At the DFT (PBEsol) level, Cu₂MgSiO₃Se in Cm shows a mean electron effective mass of 0.33 electron masses.
Experimentally, BAs (F-43m) has a volume of 13.63 Å³/atom (diffraction). According to MS-B86bl, wurtzite BAs in P63mc has a volume of 13.9 Å³ per atom.
At the DFT (PBEsol) level, dicesium plutonium hexachloride in P-3m1 (+2.4% biaxial strain in the (11-20) plane, other dimensions held) shows a net magnetic moment of 0.44 μB per atom.
According to PET-OMat-S (machine-learned potential), Cu₂Ba in P6/mmm has a formation energy of -0.02 eV per atom.
According to DFT (PBEsol), NiPt₂Ir in Pmmm has a density of states within about 0.2 eV of the Fermi level of 1.621 states/eV per atom, a mean Fermi velocity of 2.498 10⁵ m/s, a spin polarisation near the Fermi level of -1.75 %, a shear modulus (Hill average) of 106.1 GPa, a Young's modulus (Hill average) of 284.1 GPa and a largest spin moment on one atom of 0.170 μB.
At the r2SCAN meta-GGA level, AuMnF₆ in R-3 shows a lowest optical phonon at the zone centre (negative if imaginary) of -382.2 cm⁻¹.
According to DFT (PBEsol), ZrSi2 in Cmcm (remark: without LO-TO splitting) has a highest zone-center phonon frequency of 447 cm⁻¹.
At the revPBE0 level, delafossite CuLaO₂ shows a computed band gap of 4.77 eV.
At the GW (G0W0@r2SCAN) level, Zn₂Ag₄Si₂Se₃S₅ in P1 shows a computed smallest direct gap of 2.652 eV.
According to r2SCAN meta-GGA, MnRu2As in Fm-3m has a density of states within about 0.2 eV of the Fermi level of 0.576 states/eV per atom, a mean Fermi velocity of 3.382 10⁵ m/s, a spin polarisation near the Fermi level of 91.63 % and a largest spin moment on one atom of 3.658 μB.
According to PET-OMAD-S (machine-learned potential), ordered GaP₀.₈As₀.₂ in I-4m2 has a shear modulus (Hill average) of 43.80 GPa, a Young's modulus (Hill average) of 110.1 GPa, an elastic constant C11 of 142.6 GPa, an elastic constant C12 of 28.06 GPa, an elastic constant C13 of 55.41 GPa and an elastic constant C33 of 114.6 GPa.
According to HSE06 hybrid DFT, CaNiAuSi2 in I-4m2 (remark: without LO-TO splitting) has a highest zone-center phonon frequency of 395 cm⁻¹.
At the PET-OMAD-S (machine-learned potential) level, IrSrGe₂ in R-3m (+0.75% biaxial strain in the (0001) plane) shows an energy relative to the unstrained cell of 1.618 meV/atom and a mean in-plane stress, positive in tension of 1.666 GPa.
According to HSE06+D3(BJ), SnPtS₂Te₂ in P3m1 has a volume of 23.4 Å³ per atom.
According to HSE06 hybrid DFT, MgSn2Zn2O5 in R3m has a volume of 14.6 Å³ per atom.
At the DFT (PBEsol) level, AlPt₅ in P-62m shows a formation energy of -0.39 eV per atom.